formula, space group, case, experimental value, theory, remark, result
A15 trimolybdenum silicide, "Pm-3n, no. 223", -, -, vdW-DF3-opt2, -, K_0 258 GPa
LaCuOS, P4/nmm, -, -, optB88-vdW, -, heat of formation -2.23 eV atom⁻¹
barite-type barium chromate(VI), -, -, -, vdW-DF3-opt2, -, elastic constant C33 108 GPa; elastic constant C44 1.3 GPa; elastic constant C66 18.4 GPa
rhombohedral dipotassium magnesium dicarbonate, "R-3m, no. 166", -, -, optB86b-vdW, -, V/N 12.0 Å³/atom
orthorhombic YFO, "Pnma, no. 62", -, volume = 11.19 Å³/atom (diffraction), HSEsol, -, V/N 10.9 Å³/atom
monoclinic strontium magnesium tetrafluoride, "P2_1, no. 4", -, "volume = 13.20 Å³/atom (150 K, diffraction)", hybrid DFT (HSE06), -, V/N 13.4 Å³/atom
orthorhombic barium indium selenide Ba2In2Se5, "Pbca, no. 61", -, volume = 30.57 Å³/atom (diffraction), revPBE, -, V/N 33.7 Å³/atom
rock-salt BaO, Fm-3m, -, static permittivity = 34 (298 K), r2SCANh, -, low-frequency dielectric constant 51.8
hexagonal Sc-Sn compound Sc5Sn3, "P6_3/mcm, no. 193", -, -, DFT (LDA), -, heat of formation -0.77 eV atom⁻¹
pyrite-type osmium diselenide, -, -, "a = 5.94 Å (C2 (pyrite type), diffraction)", rev-vdW-DF2, -, unit cell dimension a 5.995 Å
Cu2O(SO4), C2/m, -, -, B3LYP, -, calculated minimum direct energy gap 3.37 eV
GdRh2, Fd-3m, -, "a = 7.47 Å (MgCu2 type, Rh-rich sample)", revPBE+D3, -, unit cell dimension a 7.445 Å
monoclinic barium strontium titanium oxide Ba3Sr2Ti5O15, "C2/m, no. 12", -, "Ba0.6Sr0.4TiO3 (alloy, Pm-3m): refractive index = 2.25 (film, at 800 nm, Mn-doped)", r2SCAN0, "of the electrons alone, at long wavelengths", RI 2.24; Δn 0.00394
tetragonal manganomanganic oxide, "I4_1/amd, no. 141", -, "highest zone-centre phonon = 660 cm⁻¹ (tetragonal spinel, single crystal, 300 K, Raman scattering)", DFT (LDA), without LO-TO splitting, top zone-centre optical mode 630 cm⁻¹
titanium tin carbide MAX phase, "P6_3/mmc, no. 194", -, -, B3LYP, -, V/N 15.2 Å³/atom
monoclinic GaTe, C2/m, on the r2SCAN+rVV10 structure, "band gap = 1.66 eV (monoclinic layered, photoluminescence)", QSGW with the vertex, -, calculated E_g 1.96 eV
orthorhombic silicon(IV) selenide, "Ibam, no. 72", -, volume = 28.25 Å³/atom (diffraction), DFT-PBEsol, -, V/N 28.6 Å³/atom
tetragonal Sc-Ag compound ScAg2, "I4/mmm, no. 139", -, -, DFT-PBEsol, -, heat of formation -0.34 eV atom⁻¹
tetragonal cerium ruthenium silicide CeRu2Si2, "I4/mmm, no. 139", -, -, DFT (r2SCAN), -, magnetic moment per atom 0.19 μ_B/atom
B2 CoAl, Pm-3m, -, -, r2SCAN+D4, in its own antiferromagnetic order, magnetic moment per atom 0.00 μ_B/atom
hexagonal osmium, "P6_3/mmc, no. 194", -, "C33 = 819.9 GPa (single crystal, 300 K), C44 = 259.2 GPa (single crystal, 300 K), C66 = 268 GPa (single crystal)", OFR2, -, elastic constant C33 880 GPa; elastic constant C44 267 GPa; elastic constant C66 270 GPa
Pb3BiV3O12, Cc, -, -, MS2, -, V/N 16.4 Å³/atom
orthorhombic cesium copper zirconium sulfide CsCuZrS3, "Cmcm, no. 63", -, "a = 3.781 Å (single crystal, 293 K, single-crystal X-ray diffraction, on the paper's own axes)", BEEF-vdW, -, unit cell dimension a 3.824 Å; b lattice parameter 15.702 Å; lattice constant c 9.915 Å
Ti3O5(OH)2, C2/m, -, -, rev-vdW-DF2, -, heat of formation -2.60 eV atom⁻¹